DFT results

crystal & symmetry & system & theory & remark & result & experiment \\
\hline
B5AlSb6 & P3m1 & - & PET-OMAD-S (machine-learned potential) & - & lowest optical phonon frequency at Γ (imaginary shown as negative) 41.67 1/cm & - \\
ordered Sn0.125Si0.875 & P-43m & - & GW (G0W0 from PBE) & - & computed smallest valence-to-conduction band gap at the same k-point 0.693 eV & - \\
ordered Sn0.5Ge0.25Si0.25 & P-4m2 & - & GGA-PBEsol & without LO-TO splitting & highest Γ-point phonon frequency 329 1/cm & - \\
Nb4AsP3 & Pmm2 & +2% biaxial strain in the (001) plane & DFT-LDA & - & N(E) within ~0.2 eV of E_F 0.157 states/eV per atom & - \\
LuB6 & Pm-3m & - & revTPSS & - & volume 9.2 Å^3/atom & - \\
GeSc2Te4 & - & two-dimensional (2D) nanosheet, uniaxial strain ε_xx = +2.4%, x ∥ shortest lattice vector & WC & - & computed smallest valence-to-conduction band gap at the same k-point 1.046 eV & - \\
alpha-WO3 & P4/nmm & uniaxial strain ε = +3% along [110] & GW (G0W0 from PBE) & - & computed E_g 0.82 eV & unstrained WO3 (phase not stated): band gap = 2.8 eV (orthorhombic) \\
CdZn2O3 & Cmc21 & - & GGA-PBE & - & lattice parameter along the a axis 3.380 Å; b lattice parameter 17.83 Å; length of lattice vector c 5.493 Å; crystallographic density D_x 5.843 g/cc; ⟨d_NN⟩ 2.034 Å; distance from oxygen to the closest atom in its first coordination shell 1.982 Å & - \\
RuCo2Ni2Si10 & R3m & uniaxial strain ε = -1.5% along [1-100] & GGA-PBEsol & - & average lateral strain 0.546 % & - \\
TaW3Ag & Cm & uniaxial strain ε = -2% along [001] & r2SCAN meta-GGA & - & maximum first-shell Ag–neighbour separation r_max 3.233 Å; average lateral strain 0.564 % & - \\
cubic RbZnF3 & - & - & PBE+D3 & - & volume 14.7 Å^3/atom & RbZnF3 (P63/mmc): volume = 14.50 Å³/atom (diffraction) \\
CsCl-type LiAu & - & - & r2SCAN+rVV10 & doubtful & average electron speed at the Fermi level 9.520 10⁵ m/s & - \\
ordered WS0.5Se1.5 & - & two-dimensional (2D) nanosheet & DFT-LDA & doubtful & ionization potential 5.64 eV & - \\
ordered AlP0.5Sb0.5 & R3m & - & WC & - & electron band mass 0.14 m₀ & - \\
Sr2Cr3MnO8 & P21 & - & r2SCAN meta-GGA & - & highest spin moment of any atom 4.410 μB & - \\
Ba3In2O3S3 & Imm2 & - & LAK & - & harmonic mean of the directional hole effective masses 1.129 m₀ & - \\
Co2PtPd & P4/mmm & - & EAM (force field) & - & lowest optical phonon frequency at Γ (imaginary shown as negative) 96.29 1/cm & - \\
ordered Si0.1Ge0.9 & Imm2 & - & GGA-PBEsol & - & enthalpy of formation 0.01 eV/atom & - \\
ordered Al0.75In0.25N & I4/mmm & constrained to the Sc3InN4 lattice & GGA-PBEsol & - & computed E_g 0.91 eV & - \\
MgZnTe2 & P-4m2 & +2.4% biaxial strain in the (110) plane & HSE06@PBE & - & computed E_g 2.08 eV & - \\
TaAs & P63/mmc & - & PET-OMat-S (machine-learned potential) & - & Θ_D (elastic) 366.3 K & - \\
VHI & P63/mmc & - & r2SCAN+rVV10 & - & magnetization M 1.00 μ_B/atom & - \\
RbAu4In2 & I4/mcm & - & r2SCAN meta-GGA & - & N(E) within ~0.4 eV of E_F 0.343 states/eV per atom & - \\
BiPSe4 & Cmcm & - & PET-OMat-S (machine-learned potential) & - & enthalpy of formation -0.09 eV/atom & - \\
MnRu2Co & Imm2 & - & PET-OMat-S (machine-learned potential) & - & lowest optical phonon frequency at Γ (imaginary shown as negative) -82.55 1/cm & - \\
HfZrPdAl & F-43m & - & PET-OMat-S (machine-learned potential) & - & bulk modulus K 109 GPa & - \\
NaCl-type AgF & - & -1% (110) biaxial strain & r2SCAN meta-GGA & - & computed E_g 0.00 eV & unstrained AgF (Fm-3m): band gap = 2.8 eV (4.8 K) \\
C54 TiSi2 & - & uniaxial strain ε = +2% along [001] & r2SCAN meta-GGA & - & computed E_g 0.00 eV & unstrained TiSi2 (Fddd): band gap = 0 eV (a metal, no gap) \\
WGeSiO6 & P2 & - & SevenNet-0 (machine-learned potential) & without LO-TO splitting & highest Γ-point phonon frequency 1033 1/cm & - \\
YSc3InN5 & R3m & - & AM05 & - & computed E_g 0.44 eV & - \\
Sc6MgCdC2 & Fm-3m & +1.5% (001) biaxial strain & optB88-vdW & - & computed E_g 0.00 eV & - \\
NaLaRu2O6 & I-42m & - & GGA-PBE & - & volume 11.9 Å^3/atom & - \\